{"compound": "Mg3ZnSi2O8", "space_group": "Cm", "system": "+1% uniaxial strain along [001]", "method": "rigid-ion Morse (force field)", "volume [Å³/atom]": 9.1}
{"compound": "SiC", "space_group": "C2/m", "system": "-1.2% uniaxial strain along [100]", "method": "PBE0", "volume [Å³/atom]": 10.6, "observed": "unstrained SiC (R3m): volume 10.33 Å³/atom (diffraction)"}
{"compound": "TiIr", "space_group": "Cmmm", "system": "-0.75% biaxial strain in the (001) plane", "method": "MACE-MPA-0 (machine-learned potential)", "volume [Å³/atom]": 14.8, "observed": "unstrained TiIr (P4/mmm): volume 14.74 Å³/atom (diffraction)"}
{"compound": "C2HgN2S2", "space_group": "C2/m", "system": "at 1.5 GPa", "method": "r2SCAN+D3(BJ)", "volume [Å³/atom]": 18.0, "observed": "C2HgN2S2 (C2/m) at ambient pressure: volume 20.12 Å³/atom (diffraction)"}
{"compound": "In4AlNSb4", "space_group": "R3m", "method": "PBEsol", "volume [Å³/atom]": 29.6}
{"compound": "Ba2CN2BrI", "space_group": "Cm", "method": "LAK", "volume [Å³/atom]": 29.8}
{"compound": "CuPt-ordered InAlP2", "space_group": "R3m", "system": "at 1.5 GPa", "method": "GFN1-xTB (tight binding)", "volume [Å³/atom]": 23.3}
{"compound": "ZrN", "space_group": "R3m", "method": "r2SCAN", "volume [Å³/atom]": 12.3, "observed": "ZrN (Fm-3m): volume 11.99 Å³/atom (diffraction)"}
{"compound": "InAl4Sb5", "space_group": "I-4", "method": "PET-OMAD-S (machine-learned potential)", "volume [Å³/atom]": 30.1}
{"compound": "InGaPSb", "space_group": "Pm", "method": "PET-OMat-S (machine-learned potential)", "volume [Å³/atom]": 28.1}
{"compound": "cubic KTaO3", "system": "-1.5% biaxial strain in the (110) plane", "method": "PET-MAD-S 1.6 (machine-learned potential)", "volume [Å³/atom]": 12.5, "observed": "unstrained KTaO3 (Pm-3m): volume 12.69 Å³/atom (298 K, diffraction)"}
{"compound": "Ga2Al3P3As2", "space_group": "R3m", "system": "-1% biaxial strain in the (0001) plane", "method": "PBEsol", "volume [Å³/atom]": 21.0}